Simulation summary

According to DFT-PBEsol, rhombohedral KAuH<sub>2</sub> [R-3m] has a Debye temperature from elastic constants of 103.7 K.
At the DFT-PBEsol level, monoclinic Sr<sub>2</sub>SiO<sub>4</sub> [P2<sub>1</sub>/m] shows a Debye temperature from elastic constants of 335.1 K.
At the DFT-HSE06 level, TaRh2Ni [P4/mmm] shows a Debye temperature from elastic constants of 425.8 K.
According to DFT-PBEsol, cubic MnGe<sub>4</sub> [Im-3m] has a Debye temperature from elastic constants of 303.3 K.
According to DFT-PBEsol, orthorhombic LuAlO<sub>3</sub> [Imma] has a Debye temperature from elastic constants of 536.1 K.
According to DFT-PBEsol, monoclinic CuAl<sub>5</sub> [C2/m] has a Debye temperature from elastic constants of 443.5 K.
According to DFT-PBEsol, rhombohedral Mg<sub>2</sub>Zn<sub>5</sub>S<sub>7</sub> [R3m] has a Debye temperature from elastic constants of 342.9 K.
According to DFT-PBEsol, orthorhombic Zr<sub>2</sub>Ru<sub>3</sub>PtSi<sub>3</sub> [Amm2] has a Debye temperature from elastic constants of 415.5 K.
According to DFT-PBEsol, monoclinic SiO<sub>2</sub> [Cc] has a Debye temperature from elastic constants of 424.0 K. Experimentally, SiO2 (P3221) has a Debye temperature of 563 K (from elastic constants, acoustic-resonance spectroscopy).
At the HISS level, orthorhombic NbW<sub>2</sub>C<sub>2</sub>N [Amm2] shows a Debye temperature from elastic constants of 726.4 K.
At the DFT-PBEsol level, marcasite FeS<sub>2</sub> shows a Debye temperature from elastic constants of 727.9 K. As measured, FeS2 (Pa-3) has a Debye temperature of 637 K (calorimetric, from liquid-helium-range heat capacity).
According to HSEsol, rhombohedral Y<sub>2</sub>SnS [R-3m] has a Debye temperature from elastic constants of 205.9 K.
According to DFT-PBEsol, trigonal ordered Hg<sub>0.25</sub>Zn<sub>0.75</sub>S<sub>0.75</sub>Se<sub>0.25</sub> [P3m1] has a Debye temperature from elastic constants of 263.4 K.
At the DFT-r2SCAN level, orthorhombic BaMgSi [Pnma] shows a Debye temperature from elastic constants of 267.8 K.
At the DFT-PBEsol level, orthorhombic RuRh<sub>3</sub> [Pmmm] shows a Debye temperature from elastic constants of 540.7 K. As measured, Rh0.75Ru0.25 (alloy, Fm-3m) has a Debye temperature of 396.9 K (calorimetric, from 1.4 to 4.2 K data, low-temperature specific heat).
According to PET-OMat-S (machine-learned potential), orthorhombic Al<sub>3</sub>As<sub>2</sub>Sb [Imm2] has a Debye temperature from elastic constants of 342.9 K.
According to DFT-PBEsol, orthorhombic Ag<sub>2</sub>ZnSn [Cmmm] has a Debye temperature from elastic constants of 147.8 K.
At the DFT-PBEsol level, hexagonal NbPtCu [P-6m2] shows a Debye temperature from elastic constants of 346.1 K.
At the MACE-MPA-0 (machine-learned potential) level, orthorhombic ordered LaNiAs<sub>0.5</sub>Sb<sub>0.25</sub>P<sub>0.25</sub> [Imm2] shows a Debye temperature from elastic constants of 288.0 K.
According to DFT-PBEsol, Nb2Ta2CN3 [Pm] has a Debye temperature from elastic constants of 646.9 K.
According to DFT-PBEsol, monoclinic Ac<sub>4</sub>N<sub>2</sub>O<sub>3</sub> [C2/m] has a Debye temperature from elastic constants of 227.2 K.
According to PET-OMAD-S+D3(BJ) (machine-learned potential), orthorhombic InGa<sub>3</sub>Al<sub>2</sub>N<sub>6</sub> [Pmm2] has a Debye temperature from elastic constants of 593.3 K.
According to DFT-PBEsol, monoclinic CuAl<sub>2</sub>S<sub>3</sub>Br [Cm] has a Debye temperature from elastic constants of 323.4 K.
According to DFT-PBEsol, tetragonal BeMgCd<sub>2</sub>Se<sub>4</sub> [P-42m] has a Debye temperature from elastic constants of 236.2 K.